According to r2SCAN+rVV10, YHBr₃ (P2/c, no. 13) has a hull distance of 59 meV/atom, a cohesive energy of the solid of 3.87 eV per atom and a density ρ of 3.39 g/cc.
According to r2SCAN, BaIrSn (C2/m, no. 12) has a formation enthalpy of -0.56 eV per atom.
At the r2SCAN with spin–orbit coupling level, Al₂S₃ (C2/m, no. 12) shows a VB spin splitting of 0.00 meV, a VB spin-splitting coefficient α of 0.00 eV Å, a CB spin splitting of 0.00 meV and a CB spin-splitting coefficient α of 0.00 eV Å.
At the r2SCAN level, ordered W₀.₂Mo₀.₈ (C2/m, no. 12) shows a Mo–Mo nearest-neighbor distance of 2.73 Å and a W–W nearest-neighbor distance of 2.73 Å.
At the r2SCAN+rVV10 level, Hg₂GeSe₄ (I4̄, no. 82) shows an incompressibility of 39 GPa.
At the r2SCAN level, YbMgGe (Pnma) shows a second-order elastic constant C44 of 43.8 GPa, a second-order elastic constant C55 of 42.4 GPa and a second-order elastic constant C66 of 54.2 GPa.
According to r2SCAN, Pt2Mo-type MoNi2 (Immm) has a mean Bader charge on molybdenum atoms of 0.62 e and a mean Bader charge on nickel atoms of -0.31 e.
As measured, CsRe3S4Br2 (P21/c) has a volume of 26.49 Å³/atom (diffraction). At the r2SCAN+rVV10 level, CsRe₃S₄Br₂ (P2₁/c, no. 14) shows an atomic volume of 26.2 Å³ per atom.
At the r2SCAN level, Ta₂Pt₉Cu (P4/mmm, no. 123) shows a Cu quadrupolar coupling constant CQ (absolute value) of 10.9 MHz and a highest ν_NQR(Cu) of 5.43 MHz.
According to r2SCAN with spin–orbit coupling, Fr₂SrF₄ (I4/mmm, no. 139) has a r2SCAN band gap with spin-orbit coupling of 5.81 eV.
According to r2SCAN, K₂SnO₃ (Pnma, no. 62) has an electron effective mass along a of 0.36 m₀, an electron m* (∥ b) of 0.51 m₀ and an electron effective mass along c of 0.51 m₀.
At the r2SCAN level, MgFeGa4 (Pmma) shows a mean atoms-in-molecules (AIM) basin volume for Mg of 6.7 Å³, a mean atoms-in-molecules (AIM) basin volume for Fe of 14.4 Å³ and a mean atoms-in-molecules (AIM) basin volume for Ga of 18.7 Å³.
At the r2SCAN level, Ba₂MgAu₄Si₃ (P4̄m2, no. 115) shows a mean Bader charge on barium atoms of 1.27 e, a mean Bader charge on magnesium atoms of 1.52 e, a mean Bader charge on gold atoms of -1.14 e and a mean Bader charge on silicon atoms of 0.16 e.
According to r2SCAN+rVV10, Ag₃Te₂ (P4mm, no. 99) has a N(EF) with SOC of 0.37 per eV per atom.
According to r2SCAN+U, NiSn₂F₆ (C2/c, no. 15) has a me* of 1.70 m₀.
At the r2SCAN level, CaCd2 (Imma) shows an Im ε_inter at ħω = 3 eV of 5.2 and an Im ε_inter at ħω = 5 eV of 4.3.
At the r2SCAN level, ordered Cu₃Sn₀.₅Ge₀.₅ (P6̄m2, no. 187) shows a width of the hyperbolic frequency range of 0.00 eV and an avg. Im ε_inter for λ from 800 to 2500 nm of 28.
At the r2SCAN level, CaAgVO4 (Pnma) shows an electron effective mass along a of 1.3 m₀, an electron m* (∥ b) of 1.6 m₀ and an electron effective mass along c of 2.9 m₀.
At the r2SCAN level, SrPdAgSn₂ (I4̄m2, no. 119) shows a density ρ of 7.25 g/cc.
According to r2SCAN shifted to the HSE06 gap, BaYInO₄ (P2₁/c, no. 14) has a RI (long-wavelength limit) of 1.96, an electronic dielectric constant of 3.83, a RI at 589 nm of 1.99, a double refraction at long wavelengths of 0.024, a 589 nm birefringence of 0.025 and an Abbe's number of 36.
At the r2SCAN+rVV10 level, Ba₂AsTe₄ (P2₁/m, no. 11) shows an electronic DOS at the Fermi energy of 0.16 per eV per atom.
According to r2SCAN, Ba₂AgIn₃Al₄ (P4̄m2, no. 115) has an Im ε_inter at ħω = 3 eV of 16 and an Im ε_inter at ħω = 5 eV of 4.6.
According to r2SCAN, Sr₈InAl₂ (Immm, no. 71) has a ρλ product along the least favorable axis of 97.1 ×10⁻¹⁶ Ω m² and a charge-current spin polarization Pj of 13 %.
According to r2SCAN, Eu3GaO6 (Cmc21) has a hull distance of 0.0 meV/atom, a cohesive energy of the solid of 5.55 eV per atom and a density ρ of 7.33 g/cc.